Calculated properties

When In5NP3As (Imm2) is calculated with GFN1-xTB (tight binding), the compression modulus is 64 GPa.
We ran GGA-PBEsol on NbN (niobium nitride) (Fm-3m) (at 9 GPa) and found that its compression modulus is 374 GPa. Experiment gives NbN (Fm-3m) at ambient pressure a bulk modulus of 348 GPa.